Calculated properties

At the HSE06 level, Cu2CdGeSe4 (Pc) shows a calculated energy gap of 0.91 eV. In experiments on Cu2CdGeSe4 (I-42m), the band gap is 1.29 eV (300 K).

According to HSE06, Rb₂MnNp₂S₆ (C2/m, No. 12) has a calculated energy gap of 2.17 eV.

According to r2SCAN+rVV10, Y₆GaSe₄ (Cmcm, No. 63) has a calculated energy gap of 0.00 eV.

According to r2SCAN, Li₃MgHg₂ (P-3m1, No. 164) has a calculated energy gap of 0.00 eV.

According to r2SCAN+rVV10, IrNb4Se10 (P-1) has a calculated energy gap of 0.00 eV.

At the r2SCAN level, Cr₄Mn (I4/m, No. 87) shows a calculated energy gap of 0.00 eV.

According to HSE06, CsGaH₂ (Pnma, No. 62) has a calculated energy gap of 1.95 eV.

At the HSE06 level, RbSrUCl₆ (P-31c, No. 163) shows a calculated energy gap of 3.30 eV.

At the r2SCAN level, Sr₃Mg₇Pd₄ (C2/m, No. 12) shows a calculated energy gap of 0.00 eV.

According to HSE06, RbYS₄ (P4/nbm, No. 125) has a calculated energy gap of 2.02 eV.

At the HSE06 level, RbFeScS₃ (Cmcm, No. 63) shows a calculated energy gap of 1.80 eV.

According to HSE06, Cs2BaOsO6 (Fm-3m) has a calculated energy gap of 2.28 eV.

According to HSE06, Pr₄SmN₅ (I4, No. 79) (remark: 4f levels left out) has a calculated energy gap of 0.68 eV.

According to r2SCAN, K₂BO₂(OH) (Pnma, No. 62) has a calculated energy gap of 4.19 eV.

According to r2SCAN, La₅Ni₂Sb (I4/mcm, No. 140) has a calculated energy gap of 0.00 eV.

According to r2SCAN, EuMgZn (P-62m, No. 189) has a calculated energy gap of 0.00 eV.

According to HSE06, Rb₂TlRuCl₆ (I4/m, No. 87) has a calculated energy gap of 2.02 eV.

At the HSE06 level, AgPt₂Se₃ (P-3m1, No. 164) shows a calculated energy gap of 0.61 eV.

At the HSE06 level, Ba3In2MoO9 (Immm) shows a calculated energy gap of 2.95 eV.

According to r2SCAN, CaMg₅Pt₂ (Immm, No. 71) has a calculated energy gap of 0.00 eV.

According to r2SCAN, Sr2MnN3 (Cmce) has a calculated energy gap of 0.51 eV.

According to HSE06, Tl₂AgCaCl₅ (Cmc2₁, No. 36) has a calculated energy gap of 3.99 eV.

At the r2SCAN level, LaMn₂C₂ (I4/mmm, No. 139) shows a calculated energy gap of 0.00 eV.

According to r2SCAN, Zn₂Ga (Cmcm, No. 63) has a calculated energy gap of 0.00 eV.